Computed values

## Al1 Cu2 Ti1 [P63/mmc, No. 194], -0.75% biaxial strain in the (0001) plane
PET-OMat-S (machine-learned potential) results
atomic volume: 14.0 Å³ per atom
expt.: unstrained Al1 Cu2 Ti1 (Fm-3m): volume 13.66 Å³/atom (diffraction)

## O6 S2 Sn1 [P-3m1, No. 164]
SevenNet-l3i5+D3(BJ) (machine-learned potential) results
atomic volume: 14.7 Å³ per atom